According to RS-DDH, TiO2(B) (C2/m) has a theoretical Eg^dir of 4.782 eV. Experiment gives TiO2 (anatase, I41/amd) a smallest direct gap of 3.98 eV (experiment quoted from earlier work).
At the HSE06 level, zircon-type LuVO4 (No. 141) (+1.2% [001] uniaxial strain) shows a theoretical Eg^dir of 4.439 eV. When unstrained LuVO4 (I41/amd) is measured, the band gap is 3.87 eV (luminescence excitation spectra).